In experiments on AlAs (F-43m), the volume is 22.67 Å³/atom (diffraction). SCAN gives zinc-blende aluminum arsenide a volume of 22.8 Å³ per atom. MACE-MPA-0 (machine-learned potential) gives MoW<sub>2</sub>NbC<sub>4</sub> (#25) a volume of 10.6 Å³ per atom. DFT (LDA) gives PbSb<sub>2</sub>Te<sub>4</sub> (#166) a volume of 31.9 Å³ per atom. RPBE gives SbAlPAs (P3m1) (remark: doubtful: it relaxed to a cell whose proportions differ from the given one's by over 8%) a volume of 32.2 Å³ per atom. rev-vdW-DF2 gives SnHf<sub>2</sub>CGe<sub>2</sub> (#156) a volume of 21.4 Å³ per atom. Measurements on unstrained GeSe (Pnma) find a volume of 22.57 Å³/atom (diffraction). revPBE gives rock-salt germanium selenide (#225) (-1.5% biaxial strain in the (001) plane) a volume of 23.6 Å³ per atom. PET-OMat-S (machine-learned potential) gives ZrTa<sub>2</sub>TiSi<sub>4</sub> (#47) (at 1.5 GPa) a volume of 16.0 Å³ per atom. PET-OMat-S (machine-learned potential) gives BaAl<sub>2</sub> (#227) a volume of 26.0 Å³ per atom. DFT-PBEsol predicts that Zn<sub>5</sub>S<sub>3</sub>Te<sub>2</sub> (#160) (-3% uniaxial strain along [11-20]) has a volume of 22.2 Å³ per atom. In the lab, BP (F-43m) shows a volume of 11.77 Å³/atom (diffraction). DFT-PBEsol predicts that zinc-blende boron phosphide has a volume of 11.6 Å³ per atom. DFT-PBE predicts that Co<sub>2</sub>GeSi (#4) (-1% uniaxial strain along [010]) has a volume of 11.6 Å³ per atom. DFT-PBE gives CsSrAl<sub>7</sub>Ge (#99) a volume of 23.6 Å³ per atom. EAM (force field) gives Fe<sub>2</sub>CoPd (#47) a volume of 12.5 Å³ per atom. Stillinger-Weber (force field) gives Hg5Se2Te3 (R3m) (+3% biaxial strain in the (001) plane) a volume of 32.4 Å³ per atom. DFT-r2SCAN predicts that SrZn<sub>2</sub>Ge<sub>2</sub> (#139) (-1% uniaxial strain along [100]) has a volume of 20.2 Å³ per atom. DFT (LDA) gives NaAu<sub>3</sub>S<sub>2</sub> (#227) a volume of 19.3 Å³ per atom. PET-OMat-S (machine-learned potential) predicts that Ti2Ag (I4/mmm) (at 1.5 GPa) has a volume of 17.1 Å³ per atom. DFT-PBEsol gives MgZn2O3 (Cc) (-3% uniaxial strain along [001]) a volume of 11.7 Å³ per atom. DFT-PBE gives AlB<sub>2</sub>As<sub>3</sub> (#36) (at 16 GPa) a volume of 14.8 Å³ per atom. DFT-PBE gives Li<sub>2</sub>CdSiS<sub>4</sub> (#82) (-3% uniaxial strain along [001]) a volume of 21.1 Å³ per atom. MACE-MPA-0 (machine-learned potential) gives MnSnNP (#156) (+0.5% uniaxial strain along [1-100]) a volume of 16.8 Å³ per atom. DFT-PBEsol predicts that In<sub>3</sub>GaP<sub>4</sub> (#8) has a volume of 24.0 Å³ per atom. PET-OMAD-S (machine-learned potential) gives RuPdNi2Si4 (Pm) (+0.75% uniaxial strain along [010]) a volume of 12.9 Å³ per atom. MACE-MPA-0 (machine-learned potential) gives Co<sub>2</sub>PdFe (#11) (-1.5% biaxial strain in the (001) plane) a volume of 12.5 Å³ per atom. In the lab, BaZrO3 (Pm-3m) shows a volume of 14.73 Å³/atom (diffraction). DFT-r2SCAN gives cubic barium zirconate (#221) a volume of 14.9 Å³ per atom. Measurements on unstrained TiPt3 (Pm-3m) find a volume of 14.80 Å³/atom (diffraction). MEAM (force field) gives L12 TiPt<sub>3</sub> (#221) (+1% biaxial strain in the (110) plane) a volume of 15.5 Å³ per atom. Measurements on CoMnP (Pnma) find a volume of 11.63 Å³/atom (diffraction). SevenNet-l3i5 (machine-learned potential) gives CoMnP (#62) a volume of 11.3 Å³ per atom. GFN1-xTB (tight binding) gives Al6P5As (P3m1) a volume of 21.5 Å³ per atom. Experimentally, TiO2 (P42/mnm) at ambient pressure has a volume of 10.40 Å³/atom (diffraction). DFT-r2SCAN predicts that fluorite titanium dioxide (at 6 GPa) has a volume of 9.0 Å³ per atom. CHGNet 0.3.0 (machine-learned potential) predicts that SiGe (#9) (-3% biaxial strain in the (010) plane) has a volume of 21.6 Å³ per atom. MACE-MPA-0+D3(BJ) (machine-learned potential) gives InAl<sub>7</sub>N<sub>8</sub> (#156) a volume of 11.0 Å³ per atom. DFT-PBEsol predicts that Ga<sub>3</sub>Al<sub>2</sub>As<sub>4</sub>Sb (#160) (-1.6% biaxial strain in the (0001) plane) has a volume of 23.5 Å³ per atom.